Calculations on β-Mg₂O₇P₂ with DFT-HSE06 yield a volume of 10.7 Å3/atom. In the lab, it shows a volume of 10.69 Å³/atom (diffraction).
With vdW-DF3-opt2, we obtain for half-Heusler PdSnZr a volume of 21.3 Å3/atom. Measurements on PdSnZr (F-43m) find a volume of 21.05 Å³/atom (diffraction).
Calculations on tetragonal CLi₂Rh₂ (P4/mmm) with DFT-r2SCAN yield a volume of 12.7 Å3/atom.
Calculations on orthorhombic HfO₆Sn₂ (Pbcn) with DFT-r2SCAN yield a volume of 12.0 Å3/atom.
With r2SCANh, we obtain for LuIn7Al24P32 (P-43m) a volume of 21.7 Å3/atom.
Calculations on MnNi4 (I4/m) with r2SCAN+rVV10 yield a volume of 11.0 Å3/atom.
Calculations on orthorhombic AlCeNi₄ (Cmmm) with DFT-r2SCAN yield a volume of 14.0 Å3/atom.
With DFT-r2SCAN, we obtain for triclinic FeO₃₆Sr₁₂W₈ (P1̄) (no spin) a volume of 12.9 Å3/atom.
With DFT-r2SCAN, we obtain for orthorhombic NbPSe (Immm) a volume of 17.6 Å3/atom. Experimentally, it has a volume of 17.15 Å³/atom (diffraction).
With r2SCAN+rVV10, we obtain for orthorhombic B₂Mg₃O₈Ti (Pmc2₁) a volume of 9.6 Å3/atom.
With r2SCANh, we obtain for triclinic Cd₁₅Mg₈S₂₄Si (P1) a volume of 24.3 Å3/atom.
Calculations on SrLaMgTaO6 (P21) with DFT-r2SCAN yield a volume of 12.7 Å3/atom.
Calculations on triclinic Ag₁₅Cd₈NaS₃₂Si₈ (P1) with r2SCANh yield a volume of 22.4 Å3/atom.
With r2SCAN+rVV10, we obtain for monoclinic AgHfRbTe₃ (P2₁/m) a volume of 31.8 Å3/atom. In the lab, it shows a volume of 31.51 Å³/atom (diffraction).
Calculations on rock salt CPa with DFT-r2SCAN yield a volume of 16.4 Å3/atom.
With DFT-r2SCAN, we obtain for tetragonal CuGa₅Ti₄ (P4/m) a volume of 15.1 Å3/atom.
Calculations on monoclinic As₂Cd₃O₈ (P2₁/c) with r2SCAN+rVV10 yield a volume of 13.8 Å3/atom. When As2Cd3O8 (P21/c) is measured, the volume is 13.91 Å³/atom (diffraction).
With DFT-PBEsol, we obtain for hexagonal Ge₂V (P6₂22) a volume of 14.2 Å3/atom.
With DFT-r2SCAN, we obtain for cubic Ga₁₂RuTb₄ (Im3̄m) a volume of 18.5 Å3/atom.
With DFT-r2SCAN, we obtain for rhombohedral Fe₇PdSe₁₆ (R3̄) a volume of 16.5 Å3/atom.
Calculations on ZnGa2SiAs4 (I-42m) with DFT-HSE06 yield a volume of 22.3 Å3/atom.
With DFT-HSE06, we obtain for orthorhombic Al₆Ba₅O₁₄ (Cmc2₁) a volume of 15.3 Å3/atom.
With DFT-r2SCAN, we obtain for orthorhombic Al₂Mn (Immm) (no spin) a volume of 12.9 Å3/atom.
With r2SCAN+rVV10, we obtain for La2IrGa (Amm2) a volume of 25.4 Å3/atom.